DFT results

rhombohedral Mg$_{7}$S$_{3}$Te$_{4}$ [R3m, rhombohedral]
functional: r2SCAN
calculated smallest direct gap: 2.037 eV

tetragonal LiCd$_{2}$GaTe$_{4}$ [I-42m, tetragonal]
functional: PBE0
calculated smallest direct gap: 2.666 eV

tetragonal RuIn$_{3}$ [P4$_{2}$/mnm, tetragonal], +1% biaxial strain in the (110) plane
functional: CAM-B3LYP
calculated smallest direct gap: 3.324 eV

tetragonal CdHgZn$_{2}$S$_{4}$ [I-42m, tetragonal]
functional: PBEsol
calculated smallest direct gap: 0.936 eV

monoclinic IrAuS$_{4}$ [P2/m, monoclinic], +1.5% biaxial strain in the (001) plane
functional: PBEsol
calculated smallest direct gap: 0.938 eV

monoclinic K$_{2}$Ga$_{2}$As$_{3}$ [P2$_{1}$/c, monoclinic], +2.25% uniaxial strain along [100]
functional: HSE06
calculated smallest direct gap: 1.730 eV
directional harmonic mean hole mass ⟨1/m$_{h}$*⟩⁻¹: 0.383 m_0
total energy per atom referenced to zero strain: 2.735 meV/atom
uniaxial stress (+ tensile, − compressive): 1.460 GPa

monoclinic MgCdSn$_{4}$O$_{6}$ [Pm, monoclinic]
functional: DSH
calculated smallest direct gap: 1.956 eV

rhombohedral Pb$_{2}$SSe [R3m, rhombohedral]
functional: HSE06
calculated smallest direct gap: 1.442 eV
observed: PbS0.5Se0.5 (alloy, Fm-3m): band gap 0.33 eV (300 K)

Rb2AuI3Br2 [P-1]
functional: GW (G0W0@r²SCAN)
calculated smallest direct gap: 1.055 eV

rhombohedral MoH$_{3}$F$_{3}$ [R3m, rhombohedral]
functional: rMS-RPBEl
calculated smallest direct gap: 3.461 eV

BaSr3O8 [Pmm2], +2.25% shear strain between [001] and [100]
functional: HSE06
calculated smallest direct gap: 4.585 eV
median optical excitation energy: 11.48 eV

monoclinic BaSrLaTaO$_{6}$ [Cm, monoclinic]
functional: HSE06
calculated smallest direct gap: 5.370 eV
median optical excitation energy: 10.18 eV

rhombohedral lanthanum gallate, +1.8% shear strain between [0001] and [1-100]
functional: r²SCANh
calculated smallest direct gap: 5.466 eV
observed: unstrained LaGaO3 (Pnma): band gap 4.4 eV

tetragonal VNbO$_{5}$ [P4/nmm, tetragonal]
functional: TASK
calculated smallest direct gap: 2.147 eV

rhombohedral MgHg$_{2}$Be$_{2}$Te$_{5}$ [R3m, rhombohedral]
functional: M06-HF
calculated smallest direct gap: 6.295 eV

tetragonal Si$_{3}$Ge$_{7}$ [I-4m2, tetragonal]
functional: LDA
calculated smallest direct gap: 0.366 eV

orthorhombic sulfur(IV) oxide (SO$_{2}$) [Aea2, orthorhombic], +2% uniaxial strain along [010], other dimensions held
functional: GW (G0W0@r²SCAN)
calculated smallest direct gap: 7.732 eV

rhombohedral Ge$_{3}$SbO$_{4}$F$_{3}$ [R3, rhombohedral]
functional: r2SCAN
calculated smallest direct gap: 3.522 eV

tetragonal Pb$_{4}$CdS$_{3}$Se$_{2}$ [I4/mmm, tetragonal], -2.4% uniaxial strain along [001]
functional: vdW-DF2
calculated smallest direct gap: 0.714 eV

C2H6Cd [P21/c], at 2 GPa
functional: M08-SO
calculated smallest direct gap: 6.846 eV

CdSc2O4 [Fd-3m], at 4 GPa
functional: GLLB-SC
calculated smallest direct gap: 5.377 eV

monoclinic TlNaZn$_{3}$O$_{4}$ [Cm, monoclinic]
functional: PBEsol
calculated smallest direct gap: 1.960 eV

MgCdBe2Te4 [P3m1]
functional: HSE06
calculated smallest direct gap: 2.412 eV
arithmetic mean of the Voigt and Reuss shear moduli: 20.02 GPa
isotropic Young's modulus in the Voigt–Reuss–Hill (VRH) scheme: 52.40 GPa
single-crystal elastic constant C11: 71.13 GPa
single-crystal elastic constant C12: 28.68 GPa
single-crystal elastic constant C13: 27.28 GPa

trigonal CaPb$_{2}$S$_{3}$ [P-3m1, trigonal], on the lattice of CaSn2S3
functional: HSE06
calculated smallest direct gap: 1.571 eV
arithmetic mean of the Voigt and Reuss shear moduli: 36.97 GPa
isotropic Young's modulus in the Voigt–Reuss–Hill (VRH) scheme: 94.35 GPa
single-crystal elastic constant C11: 114.6 GPa
single-crystal elastic constant C12: 38.95 GPa
single-crystal elastic constant C13: 54.98 GPa